Calculated properties

With r2SCAN, we obtain for Sc3Ru4Al in Pmmm a volume of 15.5 Å³ per atom.

With r2SCANh, we obtain for Zn$_8$Ti$_7$GeN$_{16}$ in P1 a volume of 11.8 Å³ per atom.

With r2SCAN+rVV10, we obtain for TlPt$_2$S$_3$ in P$\bar{3}$m1 a volume of 21.3 Å³ per atom.

With r2SCAN+rVV10, we obtain for anti-Ruddlesden–Popper Ca$_4$Bi$_2$O a volume of 26.1 Å³ per atom.

Calculations on NaMg$_{31}$Ge$_{16}$ in I$\bar{4}$3m with B3LYP yield a volume of 22.1 Å³ per atom.

Calculations on Mg$_3$In$_2$S$_6$ in P$\bar{3}$m1 with r2SCAN yield a volume of 21.9 Å³ per atom.

Measurements on Ba2MnTe3 (Pnma) find a volume of 36.36 Å³/atom (diffraction). Calculations on Ba2MnTe3 in Pnma with SCAN yield a volume of 36.9 Å³ per atom.

Calculations on Y$_{15}$TaSi$_{16}$ in Cmm2 with r2SCAN yield a volume of 21.2 Å³ per atom.

With r2SCAN+D4, we obtain for Ta$_2$MoTe$_6$ in C2/m a volume of 27.4 Å³ per atom.

With r2SCAN, we obtain for Mg$_4$Hg$_3$Ga in P4/mmm a volume of 20.1 Å³ per atom.

Calculations on PdSc$_8$In$_7$F$_{48}$ in P$\bar{1}$ with r2SCAN yield a volume of 15.0 Å³ per atom.

With r2SCAN+rVV10, we obtain for Y5BiTe5 in Cm a volume of 31.4 Å³ per atom.